Simulation summary

| formula | theory | theoretical band gap [eV] | measured |
|---|---|---|---|
| 2H-WSSe | PBE0@PBE | 2.03 | WSSe (P3m1): optical gap = 1.84 eV (film, 1 layer, photoluminescence band centre) |